Calculated properties

Formula  Space group  System  Method  Result  lab value
(001)-oriented orthorhombic NiSi surface  Pnma  t_film = 11.2 Å  PBE  D(E) averaged from about 0.2 eV below to about 0.2 eV above EF 0.402 states/eV per atom  -
(11-20)-oriented HgGeNAs surface  P3m1  t_film = 3.9 Å  PBE  surface energy 0.22 J/m^2  -
MoSSe  P-3m1  sheet, 1 layer  PET-MAD-S 1.6+D3(BJ) (machine-learned potential)  enthalpy of formation -0.82 eV atom⁻¹  -
LaYNb2O8  C2  P_{O} center (site 2 of 4), 12.5% P-doped  mBJ  net magnetic moment of the simulation cell (spin only) 1 μ_B; largest single-site spin moment (m_max) 0.341 μ_B  -
(11-20)-oriented K2PtC2 surface  P-3m1  t_film = 7.6 Å  r2SCAN  surface energy 0.46 J/m^2  -
orthorhombic TlI  -  -  HSE06@PBE  calculated VBM–CBM gap 2.53 eV  band gap = 2.87 eV (single crystal, 2 K, polarised reflectance)
MgTiO3  R32  -  SevenNet-0 (machine-learned potential)  GH 70.33 GPa; VRH-averaged elastic modulus E 184.4 GPa; elastic tensor component C11 260.9 GPa; elastic tensor component C12 125.5 GPa; elastic tensor component C13 103.8 GPa; elastic tensor component C33 273.4 GPa  -
GaAl2  -  (001) slab, roughly 9 Å in thickness, corresponding to a {111} face of the cubic parent  PBE  lattice constant a 2.966 Å; b-axis lattice constant 14.90 Å; average nearest-neighbour interatomic distance 2.844 Å; vertical height h between the lowest and highest atoms 7.153 Å  -